DFT results

orthorhombic CdBeSeTe (Pmm2) (+0.5% uniaxial strain along [001]) was studied in PET-OMAD-S (machine-learned potential), where its volume equals 24.8 Å³/atom.

Heusler MnCo2Si (Fm-3m) (+1% biaxial strain in the (001) plane, other dimensions held) was studied in DFT-HSE06, where its lowest optical phonon at the zone centre (negative if imaginary) equals 261.9 cm⁻¹.

orthorhombic RhRuCa<sub>2</sub>N<sub>2</sub> (Pmmm) was studied in DFT-r2SCAN, where its lattice constant a equals 3.766 Å, its lattice constant b equals 3.745 Å, its lattice constant c equals 6.719 Å, its density equals 5.469 g/cm³, its mean distance to the nearest neighbour equals 2.092 Å and its mean distance from Ru to its 2 nearest neighbours equals 1.883 Å.

Pb2PtSeS2 (C2/c) was studied in MACE-MPA-0 (machine-learned potential), where its lowest optical phonon at the zone centre (negative if imaginary) equals -120.3 cm⁻¹.

rhombohedral HAlO<sub>2</sub> (R3m) was studied in PET-OMAD-S (machine-learned potential), where its volume equals 7.7 Å³/atom. When HAlO2 (Pnma) is measured, the volume is 7.38 Å³/atom (diffraction).

GaIn3N3As (P3m1) was studied in HSE12s, where its lowest optical phonon at the zone centre (negative if imaginary) equals 36.36 cm⁻¹.

monoclinic TiSn<sub>2</sub>S<sub>6</sub> (C2/m) was studied in r2SCAN+rVV10, where its lowest optical phonon at the zone centre (negative if imaginary) equals -109.9 cm⁻¹.

BaLa2Cd (P4mm) was studied in DFT-PBEsol, where its lowest optical phonon at the zone centre (negative if imaginary) equals 51.61 cm⁻¹.

Within DFT (LDA), orthorhombic SnRhIrMn (Pmmm) (remark: not the ground state) is found to have a lowest optical phonon at the zone centre (negative if imaginary) of 112.4 cm⁻¹.

Within SevenNet-l3i5 (machine-learned potential), tetragonal SnAlCuS<sub>4</sub> (I-4) is found to have a bulk modulus of 39 GPa.

Within DFT-PBEsol, ScSbO4 (C2/m) is found to have a static permittivity of 11.0.

Within r2SCAN+D3(BJ), orthorhombic AsPO<sub>4</sub> (Cmcm) (remark: without LO-TO splitting) is found to have a top optical phonon of 1094 cm-1.